| Compound | Space group | System | Method | Remark | Result | experimental value |
|---|---|---|---|---|---|---|
| Cr3Si-type Mo3Si | - | - | r2SCAN, from the optical spectrum | - | ω_p,intra 5.85 eV | - |
| BaSiN2 | Cmce | - | r2SCAN+rVV10 | - | volume 15.1 Å³/atom | volume = 15.09 Å³/atom (150 K, diffraction) |
| monoclinic HfGe2O6 | C2/c | - | r2SCAN+rVV10 | - | density ρ 5.58 g/cc; energy relative to the most stable decomposition products 117 meV/atom; E_coh 5.98 eV/atom | - |
| orthorhombic cobalt nickel copper germanide (CoNiCuGe2) | Pmma | - | r2SCAN, quasi-harmonic to first order | - | r²SCAN orientation-averaged coefficient of linear thermal expansion at 300 K 12.6 10⁻⁶/K; r²SCAN mean coefficient of linear thermal expansion (CLTE) between 300 and 1000 K 13.2 10⁻⁶/K; mode-averaged Grüneisen parameter at 300 K calculated with the r²SCAN functional 1.87; thermal pressure coefficient αK_T at 300 K calculated with r²SCAN 5.73 MPa/K | - |
| orthorhombic neodymium nickel germanide (NdNiGe2) | Cmcm | - | r2SCAN, from the optical spectrum | - | ω_p,intra 4.48 eV | - |
| Fe2Be3B | R-3m | - | r²SCAN | - | maximum local moment m_max 2.43 μB; saturation magnetic polarisation J_s 1.09 T; Fermi-level spin polarization magnitude 39 %; E(lowest non-FM order) − E(FM) 114 meV per magnetic atom | - |
| Hf5N4 | R-3m | - | r²SCAN | - | phonon-limited resistivity along the most conductive direction at 300 K 75.46 μΩ-cm | - |
| Li4Cr5Ti3O16 | P2 | - | r2SCAN+U | - | E_form -2.66 eV/atom | - |
| Fe11Co5 | P4/mmm | (110) surface | r²SCAN | - | E_surf 2.68 J/m² | - |
| hexagonal Li-Mg-Au compound Li4MgAu | P6/mmm | - | r²SCAN | - | volume 16.8 Å³/atom | - |
| ScHf4N5 | I4/m | - | r²SCAN | - | incompressibility 270 GPa | - |
| triclinic Cs2In2(Te4O10)(TeO3)2 | P-1 | - | r²SCAN | - | E_form -1.40 eV/atom | - |
| tetragonal CdSiP2 | I-42d | temperature: 300 | HSE | - | κ_L along the highest-κ_L direction (BTE, HSE06, 300 K) 14.27 W/mK; isotopically pure mean κ_L at 300 K (HSE06, BTE) 14.13 W/mK; four-phonon scattering fraction for heat-carrying phonons at 300 K (BTE, HSE06) 10.5 %; Λ at κ_cum/κ_L = 0.5 (HSE06 phonon BTE, 300 K) 427.4 nm; a-axis lattice thermal conductivity at 300 K (BTE, HSE06) 14.27 W/mK; bb component of the lattice thermal conductivity tensor at 300 K (BTE with HSE06 force constants) 14.27 W/mK | thermal conductivity = 13.6 W/(m K) (295 K) |
| Zr2CuSb3 | P-4m2 | - | r2SCAN+rVV10, from the optical spectrum | - | ω_p,intra 3.62 eV | - |
| chalcopyrite AgAlS2 | - | - | r2SCANh | without LO-TO splitting | top zone-centre optical mode 445 1/cm | - |
| orthorhombic Na-Ag-In compound Na3Ag2In9 | Immm | - | r²SCAN | - | E_form -0.17 eV/atom | - |